Calculated properties

Be₄CrF₁₁ (Pmna, #53) | r2SCAN+U+rVV10 | cell volume per atom: 17 Å3/atom
Sr2MgIr3 (P63/mmc) | r²SCAN | cell volume per atom: 20 Å3/atom
La2Tc3O9 (P-3m1) | r²SCAN | cell volume per atom: 13 Å3/atom
Li3Ni9BC2 (P-62m) | r²SCAN | formation energy per atom: -0.1 eV per atom
La3C14 (C2/m) | r²SCAN | formation energy per atom: -0.2 eV per atom
YbHfTa3Ge4 (P21) | r²SCAN | cell volume per atom: 18 Å3/atom
ThOsIrSi2 (P4/nmm) | r²SCAN | cell volume per atom: 17 Å3/atom
Li₃Ag₂FeCl₈ (P3̄m1, #164) | r2SCAN+U | cell volume per atom: 21 Å3/atom
Sr₂ZnWO₆ (strontium zinc tungstate) (C2/m, #12) | r²SCAN | high-frequency dielectric constant ε_∞ (r2SCAN): 4.40
Ti4CoC3 (P63/mmc) | r²SCAN | formation energy per atom: -0.7 eV per atom
TlBSe2S (Cc) | HSE | calculated minimum direct energy gap: 2.20 eV
double perovskite Ba₂ScSbO₆ | HSE | calculated VBM–CBM gap: 5.3 eV [observed: band gap 4.2 eV (powder, diffuse reflectance)]
Si(OH)4 (I41/a) | r2SCAN+rVV10 | ρ: 2.00 g cm⁻³ | energy relative to competing phases: 44 meV/atom | E_coh: 4.53 eV per atom
AgFe5O8 (F-43m) | r2SCAN+U | formation energy per atom: -1.4 eV per atom
SrPtGa (Pnma) | r²SCAN | cell volume per atom: 22 Å3/atom
Li₃U₄O₁₂ (Im3̄, #204) | r²SCAN | ρ: 7.53 g cm⁻³ | energy relative to competing phases: 30 meV/atom | E_coh: 6.38 eV per atom | density of states at the Fermi level: 0.76 per eV per atom